Simulation summary

ZrVSe4 (space group P4/mmm, No. 123) by PET-OMat-S (machine-learned potential) => compression modulus 82 GPa
B1-MoN (space group Fm-3m) by PET-OMat-S (machine-learned potential) (remark: doubtful: the cell is unstable against strain in DFT) => compression modulus 301 GPa [measured: MoN (P63mc): bulk modulus 345 GPa (powder, synchrotron X-ray diffraction in a diamond anvil cell)]
fcc Cu by LDA (remark: doubtful) => compression modulus 201 GPa [measured: bulk modulus 140 GPa (293 K, soft)]
Hf4ZrC4P (space group R3m, No. 160) by MACE-MPA-0 (machine-learned potential) => compression modulus 235 GPa
ordered Cd0.5Zn0.5S (space group P3m1, No. 156) by PBE => compression modulus 59 GPa
TaW2MoN4 (space group P-3m1, No. 164) by MACE-MPA-0 (machine-learned potential) => compression modulus 423 GPa
calcite-type AlBO3 (space group R-3c) by r2SCAN => compression modulus 227 GPa [measured: bulk modulus 207.2 GPa (synchrotron powder XRD in a diamond anvil cell at room temperature)]
NbN (space group Fm-3m, No. 225) by PBEsol => compression modulus 336 GPa [measured: bulk modulus 292 GPa (single crystal, from measured single-crystal elastic constants)]